Calculated properties

Task: estimate the rSCAN result for KRb₃S₂ in P4̄m2.
Answer: electron band mass 0.35 m_0

Task: estimate the GGA-PBEsol result for MnPd2 in C2/m (remark: not the ground state).
Answer: N(E) within ~0.2 eV of EF 0.574 states/eV per atom, spin polarisation near the Fermi level 7.24 %, isotropic shear modulus μ (Hill approximation) 63.55 GPa, Young's modulus (Voigt–Reuss–Hill average) 169.2 GPa, highest spin moment of any atom 3.916 μ_B and Hill-averaged Poisson ratio 0.331
In experiments on MnPd2 (orthorhombic, Pnma), the ordered moment is 4 μB (powder, for Mn, sample with 32 at% Mn, neutron diffraction).

Q: What does MS0 give for Ca₆Te₂S₃Se in C2 (remark: doubtful: it includes the strain energy of another functional's geometry)?
A: The ΔEf is -2.07 eV atom⁻¹.

Q: What does HSE give for AuLaO₂ in R3̄m (biaxial ε∥ = +0.5%, (0001) plane)?
A: The theoretical direct gap Eg,dir is 3.807 eV, the strain energy is 0.497 meV per atom and the average in-plane stress (σxx + σyy)/2 (tensile > 0) is 0.820 GPa.

Task: estimate the WC result for GaInAsSb in I2₁2₁2₁.
Answer: ΔEf -0.15 eV atom⁻¹

Q: What does TASK give for alpha-zinc diphosphide in P4₃2₁2 (biaxial ε∥ = +1%, (001) plane)?
A: The theoretical Eg is 2.02 eV.
In the lab, unstrained ZnP2 (P41212) shows a band gap of 2.22 eV (4.2 K, indirect absorption edge).

Q: What does GGA-PBEsol give for GaAgZr₂ in P4/mmm?
A: The mean atomic volume is 18.5 Å^3/atom.

Task: estimate the GGA-PBEsol result for RhCuNa₂Cl₆ in R3.
Answer: harmonic mean of the directional hole effective masses 4.267 m_0, isotropic shear modulus μ (Hill approximation) 7.77 GPa, Young's modulus (Voigt–Reuss–Hill average) 20.51 GPa, c11 49.77 GPa and c12 27.91 GPa

Q: What does GGA-PBEsol give for TaLaBa₂O₆ in C2/m?
A: The theoretical direct gap Eg,dir is 3.746 eV.

Task: estimate the DFT-LDA result for Au2CrO2 in P-3m1 (-0.5% biaxial strain in the (0001) plane) (remark: doubtful).
Answer: N(E) within ~0.2 eV of EF 0.513 states/eV per atom

Task: estimate the r2SCAN+rVV10 result for Ga₂In₂As₂PSb in Cmm2 (remark: doubtful: it includes the strain energy of another functional's geometry).
Answer: ΔEf -0.30 eV atom⁻¹

Q: What does r²SCAN give for ZnCu₂SiS₂Te₂ in C2 (biaxial ε∥ = +0.75%, (001) plane)?
A: The lowest q = 0 optical phonon frequency ν_opt (minus sign if imaginary) is 68.70 1/cm.

Q: What does GFN1-xTB (tight binding) give for wurtzite indium nitride in P6₃mc (uniaxial strain ∥ [112̄0]: -0.8%)?
A: The mean atomic volume is 17.4 Å^3/atom.
Experimentally, unstrained InN (P63mc) has a volume of 15.39 Å³/atom (diffraction).

Q: What does GGA-PBEsol give for Al₃InN₄ in Pm?
A: The bulk modulus B is 182 GPa.

Q: What does PET-OMAD-S (machine-learned potential) give for Nb7Au in P4/mmm?
A: The c44 is 37.25 GPa, the Hill-averaged Poisson ratio is 0.381, the longitudinal wave speed cL in a polycrystal is 4.609 km/s, the isotropic aggregate VS is 2.018 km/s and the Debye temperature from elastic constants is 261.8 K.

Task: estimate the OFR2 result for Zn₄NiLu in P6̄m2.
Answer: mean atomic volume 15.1 Å^3/atom

Task: estimate the SCAN+rVV10 result for SnNa₂GeTe₄ in Fmm2.
Answer: electron band mass 0.26 m_0

Q: What does GGA-PBEsol give for Sr2ZrTiO6 in C2/m (-1.6% biaxial strain in the (001) plane) (remark: without LO-TO splitting)?
A: The highest Γ-point phonon frequency is 822 1/cm.

Task: estimate the GGA-PBEsol result for K2PtSe2 in Immm.
Answer: static dielectric constant κ 10.2

Task: estimate the PET-MAD-S 1.6 (machine-learned potential) result for Al₂Cu₂PtIrTa₂ in P4̄m2.
Answer: mean atomic volume 14.8 Å^3/atom

Q: What does HSE give for rhombohedral lithium niobate in R3c (biaxial ε∥ = -0.5%, (112̄0) plane)?
A: The theoretical Eg is 5.13 eV.
In the lab, unstrained LiNbO3 (trigonal, R3c) shows a band gap of 4.0 eV.

Q: What does r²SCAN give for Au₄ZrMg₂Ge in P4/mmm (keeping the Mg₂ZrRh₄Ge lattice)?
A: The average distance from each atom to its closest neighbor is 2.672 Å and the average distance from the Au site to its 14 nearest neighbors is 2.869 Å.

Q: What does HISS give for VGeO₄ in I4̄ (-3% [001] uniaxial strain, lateral dimensions fixed)?
A: The highest spin moment of any atom is 0.799 μ_B, the strain energy is 3.210 meV per atom and the σ_uniaxial (tensile > 0) is -1.821 GPa.

Q: What does GGA-PBEsol give for WNbVC₃ in I4mm?
A: The N(E) within ~0.2 eV of EF is 0.480 states/eV per atom, the isotropic shear modulus μ (Hill approximation) is 206.3 GPa, the Young's modulus (Voigt–Reuss–Hill average) is 512.2 GPa, the c11 is 622.0 GPa, the c12 is 266.5 GPa and the c13 is 127.3 GPa.